DFT results

## Au4TiSc3 (P4/mmm)
SOGGA results
remark: doubtful: it includes the strain energy of another functional's geometry
energy of formation: -0.66 eV/atom

## AlAg2Y (P6_3/mmc), cell parameters taken from YPd2Al
LAK results
density of states within about 0.2 eV of the Fermi level: 0.547 states/eV per atom

## Ti6BP2 (P-62m)
rev-vdW-DF2 results
volume: 13.9 Å³/atom

## Co3Ge2 (R-3m)
r2SCAN results
density of states within about 0.2 eV of the Fermi level: 0.642 states/eV per atom
spin polarisation near the Fermi level: -18.41 %
largest spin moment on one atom: 1.116 μB

## VTi5C3N3 (P3m1)
PET-MAD-S 1.6 (machine-learned potential) results
volume: 9.7 Å³/atom

## ordered ZnSe0.2Te0.8 (R3m)
r2SCAN results
lowest optical phonon at the zone centre (negative if imaginary): 31.67 cm⁻¹
mean lattice thermal conductivity at 300 K: 10.05 W/(m K)
lattice thermal conductivity across the c axis at 300 K: 10.61 W/(m K)
mean lattice thermal conductivity at 300 K with a single isotope of each element: 10.38 W/(m K)

## ordered In0.8Al0.2P0.8Sb0.2 (Imm2)
PBEsol results
energy of formation: -0.21 eV/atom

## TlNa3I4 (Cmmm)
PBEsol results
hole mass (harmonic mean over directions): 1.184 m_e
shear modulus (Hill average): 7.97 GPa
Young's modulus (Hill average): 20.72 GPa
Poisson's ratio (Hill average): 0.299
longitudinal speed of sound in a polycrystal: 2.460 km/s
transverse speed of sound in a polycrystal: 1.316 km/s

## Rb2TeCl4I2 (I4/m)
PBEsol results
energy of formation: -1.22 eV/atom

## Zn2PtAg (P4/mmm)
PBEsol results
remark: doubtful
mean Fermi velocity: 10.57 10⁵ m/s

## ScPt2Ga4 (R-3m)
LDA results
remark: doubtful: it includes the strain energy of another functional's geometry
energy of formation: -0.75 eV/atom

## MgHfPtZn (F-43m)
HSE06 results
calculated band gap: 0.00 eV

## PoAlGaTe4 (I-4)
r2SCAN results
static permittivity: 16.8

## ordered Cd0.5Zn0.5S0.875Se0.125 (P3m1)
r2SCAN results
remark: without LO-TO splitting
top optical phonon: 339 cm-1

## GaInHfY (F-43m)
rev-vdW-DF2 results
calculated band gap: 0.00 eV

## ZnCaBa (P4/nmm)
PET-OMAD-S (machine-learned potential) results
bulk modulus: 18 GPa

## Pt5CdSb (P4/mmm)
PET-OMat-S (machine-learned potential) results
bulk modulus: 168 GPa

## MnP-type PtGe (Pnma), +3% (001) biaxial strain
PBEsol results
calculated band gap: 0.00 eV
experiment: unstrained PtGe (Pnma): band gap 0 eV (a metal, no gap)

## Sn2TiS3Se3 (P3m1)
GW (G0W0@r²SCAN) results
calculated smallest direct gap: 1.302 eV

## L10 FeNi
r2SCAN results
net moment: 1.77 μB/atom
experiment: Fe0.5Ni0.5 (alloy, Fm-3m): saturation moment per atom 1.65 μB (magnetisation)

## BaP2B2O7 (R-3m)
PBEsol results
mean electron mass: 1.09 m_e

## SnPtS2Se (C2/m)
rVV10 results
energy of formation: -0.39 eV/atom

## Cd3HgTe4 (P3m1)
PBEsol results
volume: 34.3 Å³/atom

## monoclinic Mo2HfO8 (C2/c)
HISS results
calculated band gap: 5.26 eV